DFT results

With rev-vdW-DF2, we obtain for S6 Sn1 Ta1 V1 (P3̄1c, #163) a mean density of states in a window of roughly ±0.4 eV centred on EF of 0.480 states/eV per atom, a degree of spin polarisation around EF of 51.19 %, a largest atomic spin magnetic moment of 1.080 μB and an energy relative to the P312 ordering of 0.939 meV/atom.
Calculations on O1 Sb3 Se3 (P6₃/m, #176) with DFT-HSE06 (remark: doubtful) yield a mean density of states in a window of roughly ±0.4 eV centred on EF of 0.206 states/eV per atom.
With DFT-HSE06, we obtain for In1 Mg1 Ru1 (Amm2, #38) (-1.2% (001) biaxial strain) a cell volume per atom of 16.6 A^3/atom.
Calculations on InGa3N3Sb (Cm) (-1.2% biaxial strain in the (001) plane) with DFT-PBEsol yield a mean density of states in a window of roughly ±0.2 eV centred on EF of 0.181 states/eV per atom and an average in-plane stress (σxx + σyy)/2 (tensile > 0) of -1.034 GPa.
Calculations on La5 S8 Zn1 (I4̄, #82) with DFT-r2SCAN yield a cell volume per atom of 23.8 A^3/atom.
Calculations on cubic Nb₃Sn (biaxially strained by -3% in the (110) plane, cell otherwise fixed) with r²SCAN-L (remark: doubtful: the cells may differ in a second way, such as a distortion that only some of them made, so their differences needn't come from the stated change) yield a mean density of states in a window of roughly ±0.2 eV centred on EF of 1.267 states/eV per atom.
Calculations on wolframite-type GaTaO₄ (P2/c, #13) with SG4 yield a theoretical energy band gap of 3.53 eV. In experiments on it, the band gap is 4.61 eV (powder, diffuse reflectance).
With rSCAN, we obtain for Pd1 Pt3 Si4 (Pm, #6) a theoretical energy band gap of 0.00 eV.
Calculations on O3 Sb4 (R3̄m, #166) with rev-vdW-DF2 yield a formation energy from the elements of -0.65 eV/atom.
Calculations on Hf2 Li1 N3 (P3̄m1, #164) with DFT-PBEsol yield an incompressibility of 147 GPa.
Calculations on K1 Te3 (C2/m, #12) with DFT-PBEsol yield a cell volume per atom of 39.3 A^3/atom.
Calculations on Ni1 O4 V1 (P2/c, #13) (-2.25% [010] uniaxial strain) with DFT-r2SCAN yield a cell volume per atom of 9.2 A^3/atom.
Calculations on Al5 Ga1 In1 P7 (R3m, #160) (+1% (0001) biaxial strain) with SCAN+rVV10 yield a theoretical direct band gap of 1.705 eV.
Calculations on CoNi3SiGe (P3m1) with WC yield a mean density of states in a window of roughly ±0.2 eV centred on EF of 0.578 states/eV per atom.
With DFT-HSE06, we obtain for Hg2 Mg1 S1 Se2 (Cmc2₁, #36) an electron effective mass of 0.12 m₀.
Calculations on Rh12 Ti1 V3 (Im3̄m, #229) with PET-MAD-S 1.6 (machine-learned potential) yield an incompressibility of 233 GPa.